First-principles data

We ran revTPSS on Re2C in P6_3/mmc and found that its isotropic shear modulus is 287 GPa, its isotropic Young's modulus is 705 GPa, its isotropic Poisson's ratio is 0.228, its elastic constant C11 is 776 GPa, its elastic constant C12 is 242 GPa and its elastic constant C13 is 218 GPa.
When otavite (CdCO3) in R-3c is calculated with PBE+D3, the lattice constant a is 4.989 Å and the lattice constant c is 16.325 Å. Measurements on CdCO3 (R-3c) find a = 4.92, c = 16.298 Å (calcite type (otavite), 299 K, X-ray diffraction).
When Zn2GeO4 in R-3 is calculated with BLYP, the formation energy is -1.62 eV per atom.
We ran r²SCAN on Cu2MnIn in Fm-3m and found that its volume is 14.7 Å³ per atom. In experiments on it, the volume is 14.80 Å³/atom (diffraction).
When alpha-iron(III) oxide in R-3c is calculated with MS2, the isotropic shear modulus is 131 GPa, the isotropic Young's modulus is 336 GPa, the isotropic Poisson's ratio is 0.278, the elastic constant C11 is 408 GPa, the elastic constant C12 is 175 GPa and the elastic constant C13 is 178 GPa. Experiment gives it a shear modulus of 91 GPa, a Young's modulus of 275 GPa (hematite), a Poisson's ratio of 0.28 (hematite, isotropic polycrystalline average) and a C11 of 355.9 GPa (single crystal, 298 K, ultrasonic).
We ran DD-r²SCANH with spin-orbit coupling on Ba3ThSe7 in Imm2 (r2SCAN+rVV10 optimized structure) and found that its theoretical least direct gap is 2.12 eV.
When NaYTe4O10 in P42/nbc is calculated with SCAN, the lattice constant a is 8.959 Å and the lattice constant c is 13.363 Å. Experiment gives it a = 8.934, c = 13.485 Å (298 K, diffraction).
We ran PBE0 on CoCO3 (cobalt carbonate) in R-3c and found that its volume is 9.4 Å³ per atom. When it is measured, the volume is 9.39 Å³/atom (diffraction).